MACE-MPA-0 (machine-learned potential) gives Cd2Zn2SeTe3 (P3m1) a volume of 31.7 Å³ per atom.
mBEEF gives LuGa2 (P6/mmm, hexagonal) a volume of 18.6 Å³ per atom.
DFT (PBEsol) predicts that In3Se (Imm2, orthorhombic) (remark: doubtful: it relaxed to a cell whose proportions differ from the given one's by over 8%) has a volume of 26.0 Å³ per atom.
r2SCAN-L predicts that alpha-MoB2 (P6/mmm) (-3% biaxial strain in the (11-20) plane) has a volume of 8.5 Å³ per atom. Experiment gives unstrained MoB2 (P6/mmm) a volume of 8.27 Å³/atom (diffraction).
PET-OMAD-S (machine-learned potential) predicts that Mg2CdY3Cu3 (Amm2, orthorhombic) has a volume of 20.4 Å³ per atom.
DFT (r2SCAN) gives ScIn3N4 (P-43m, cubic) a volume of 15.4 Å³ per atom.
DFT (PBEsol) gives NaBaTiBiO6 (F-43m, cubic) (under biaxial strain of +0.5% in the (001) plane) a volume of 13.3 Å³ per atom.
PET-OMat-S (machine-learned potential) predicts that HfTaF6 (Fm-3m, cubic) has a volume of 18.5 Å³ per atom.
EAM (force field) predicts that MoAu5 (P-62m, hexagonal) (under biaxial strain of +2% in the (0001) plane) has a volume of 17.5 Å³ per atom.
DFT (PBEsol) predicts that Cd3WN4 (I-42m, tetragonal) has a volume of 15.1 Å³ per atom.
optPBE-vdW gives ZrMn6GaSn5 (P-6m2) a volume of 17.1 Å³ per atom.
DFT (LDA) gives He (P63/mmc, hexagonal) a volume of 10.2 Å³ per atom.
r2SCAN+rVV10 gives MoCo (Pmma, orthorhombic) a volume of 12.5 Å³ per atom.
DFT (PBEsol) predicts that La3Pt2Ge2 (Immm, orthorhombic) has a volume of 24.5 Å³ per atom.
DFT (PBEsol) predicts that CuZnAs (P63mc, hexagonal) has a volume of 17.6 Å³ per atom.
r2SCAN+rVV10 predicts that NiGeO2 (P4/nmm, tetragonal) has a volume of 12.3 Å³ per atom.
rVV10 predicts that Ga4Te2SeS (R3m, rhombohedral) has a volume of 27.7 Å³ per atom.
BEEF-vdW predicts that CoGaGe (Pnma) (-1.5% biaxial strain in the (001) plane) has a volume of 15.0 Å³ per atom.
rev-vdW-DF2 predicts that Se3S2 (Cc, monoclinic) has a volume of 31.5 Å³ per atom.
MACE-MPA-0 (machine-learned potential) predicts that orthorhombic perovskite NdGaO3 (under biaxial strain of +3% in the (001) plane) has a volume of 12.4 Å³ per atom. When unstrained NdGaO3 (Pnma) is measured, the volume is 11.44 Å³/atom (diffraction).
rVV10 predicts that C28H16S2 (P21/c, monoclinic) (3 GPa) has a volume of 8.7 Å³ per atom. When C28H16S2 (P21/c) at ambient pressure is measured, the volume is 10.14 Å³/atom (113 K, diffraction).
DFT (r2SCAN) predicts that SrSnS2 (R-3m, rhombohedral) has a volume of 26.5 Å³ per atom.
PET-OMat-S (machine-learned potential) gives KBaI2Br (Pmmm) (at 1.5 GPa, started as Pmmm) a volume of 48.0 Å³ per atom.
DFT (r2SCAN) predicts that MgReF6 (R-3, rhombohedral) (10 GPa) has a volume of 10.8 Å³ per atom.
LDA+U predicts that Lu2Ni2O7 (Fd-3m) has a volume of 9.8 Å³ per atom.
rVV10 gives C2H6Cl5SeTa (Cmc21, orthorhombic) (2 GPa) a volume of 15.3 Å³ per atom.
DFT (r2SCAN) predicts that PtCo2CuRuAl5 (Cm, monoclinic) (+1.5% [010] uniaxial strain) has a volume of 13.9 Å³ per atom.
CHGNet 0.3.0 (machine-learned potential) gives AlInBi4Se8 (P2/m, monoclinic) a volume of 27.2 Å³ per atom.
DFT (LDA) predicts that TaMo (Fd-3m) has a volume of 16.0 Å³ per atom.
DFT (r2SCAN) predicts that Cu3AsS3Se (Cm, monoclinic) (under biaxial strain of -2.25% in the (010) plane) has a volume of 18.4 Å³ per atom.
SCAN+rVV10 gives SnSi4O9 (C2) a volume of 11.0 Å³ per atom.
DFT (PBEsol) gives CdHg2Zn2Se5 (R3m, rhombohedral) a volume of 26.0 Å³ per atom.